Simulation summary

| Compound | Space group | Case | expt. | Theory | Remark | Result |
|---|---|---|---|---|---|---|
| AlIn2GaN4 | Cm | 1 + 1 superlattice | - | r2SCAN | - | mean electron effective mass 0.13 electron masses |
| AlO$_{3}$Y | R-3c | - | - | WC | - | theoretical band gap 5.05 eV |
| AlB$_{2}$InSb$_{4}$ | P-4m2 | periodic 1/1 multilayer | - | PBE | - | density of states within about 0.4 eV of the Fermi level 0.140 states/eV per atom |
| Cd2Pb2SSeTe2 | Pm | 1 + 1 superlattice | - | LDA | doubtful: the gap is so narrow that the bands may be inverted | mean electron effective mass 0.21 electron masses |
| AlCaIn | P-4m2 | periodic 2/2 multilayer | - | PET-OMat-S (machine-learned potential) | - | bulk modulus 41 GPa |
| InS | - | nanosheet, bilayer, 180° twist, S on top of In | - | PBE+D3(BJ) | - | lattice constant a 3.863 Å; mean distance to the nearest neighbour 2.529 Å; height between the outermost atoms 13.28 Å; spacing of the two layers' centres 8.105 Å |
| STi | Cmcm | - | - | LDA | - | theoretical band gap 0.00 eV |
| AlIn$_{3}$P$_{4}$ | Amm2 | - | AlIn3P4 (alloy, P63mc): band gap 2.05 eV (nanostructure, 300 K, cathodoluminescence) | PBE | - | theoretical band gap 0.93 eV |